Compound	Symmetry	Functional	Independent-particle birefringence Δn in the long-wavelength limit	Static refractive index in the independent-particle approximation	experimental value
monoclinic NbNaOF₄	Cc	r2SCAN+rVV10 with independent particles and HSE06's gap, at long wavelengths	0.175	1.60	-
Li3AgTe4	Pnma	r2SCAN+rVV10 with independent particles and HSE06's gap, at long wavelengths	0.683	3.02	-
monoclinic SnInF₃	P2₁/c	r2SCAN with independent particles and HSE06's gap, at long wavelengths	0.247	2.01	-
tetragonal Cs₂SCl₅	P4/mmm	r2SCAN+rVV10 with independent particles and HSE06's gap, at long wavelengths	0.456	2.18	-
alpha-germanium(II) telluride	-	r2SCAN+rVV10 with independent particles and G0W0's gap, at long wavelengths	0.554	5.77	refractive index 6 (distorted rock-salt, electronic part, low-frequency (long-wavelength) limit)
rhombohedral Ba₄Sb₂ICl	R-3m	r2SCAN+rVV10 with independent particles and HSE06's gap, at long wavelengths	0.002	2.51	-
tetragonal SnBaTeS	P4/nmm	r2SCAN+rVV10 with independent particles and HSE06's gap, at long wavelengths	1.587	4.19	-
delafossite copper tantalum nitride	R-3m	r2SCAN+rVV10 with independent particles and HSE06's gap, at long wavelengths	0.252	3.35	-
triclinic Tc₄O₁₁F₆	P-1	r2SCAN+rVV10 with independent particles and HSE06's gap, at long wavelengths	0.330	2.27	-
monoclinic tin hexaselenohypodiphosphate	P2₁/c	r2SCAN+rVV10 with independent particles and HSE06's gap, at long wavelengths	0.082	3.15	-
beta-Sn2P2O7	P-1	r2SCAN with independent particles and HSE06's gap, at long wavelengths	0.048	1.80	-
rhombohedral Hg₃BO₃	R-3	r2SCAN with independent particles and HSE06's gap, at long wavelengths	0.268	2.40	-
BaZnAsH	P3m1	r2SCAN with independent particles and r2SCAN's gap, at long wavelengths	0.393	3.10	-
rhombohedral barium metatitanate	-	r2SCAN with independent particles and HSE06's gap, at long wavelengths	0.074	2.21	BaTiO3 (perovskite, P4mm): refractive index 2.4; BaTiO3 (tetragonal, P4mm): size of the birefringence 0.055 (single crystal, at 589 nm, 298 K, optically negative, nc < na)
trigonal HgMg₂Te₃	P3m1	r2SCAN+rVV10 with independent particles and r2SCAN+rVV10's gap, at long wavelengths	0.122	2.72	-
Ba2HfSbO6	R3m	r2SCAN with independent particles and HSE06's gap, at long wavelengths	0.021	2.12	-
orthorhombic AgLiTe₂	Pnma	r2SCAN+rVV10 with independent particles and HSE06's gap, at long wavelengths	0.761	3.41	-
monoclinic NbSnCl₇	Cm	r2SCAN+rVV10 with independent particles and HSE06's gap, at long wavelengths	0.459	2.23	-
Mg2P2Se6	R-3	r2SCAN with independent particles and HSE06's gap, at long wavelengths	0.363	2.44	-
trigonal Ba₃Ti₃O₁₂B₂	P31m	r2SCAN with independent particles and HSE06's gap, at long wavelengths	0.090	2.01	-
hexagonal Mo₂LiTe₄F	P6₃/mmc	r2SCAN+rVV10 with independent particles and HSE06's gap, at long wavelengths	0.798	3.48	-
trigonal magnesium gallium selenide	P-3m1	r2SCAN+rVV10 with independent particles and HSE06's gap, at long wavelengths	0.118	2.54	MgGa2Se4 (I-4): size of the birefringence 0.048 (at 546 nm, polarizing microscope with Berek compensator)
orthorhombic ZnBa₂As₂	Ibam	r2SCAN with independent particles and r2SCAN's gap, at long wavelengths	0.236	3.12	-
rhombohedral indium(II) telluride	R3m	r2SCAN+rVV10 with independent particles and HSE06's gap, at long wavelengths	0.129	2.99	-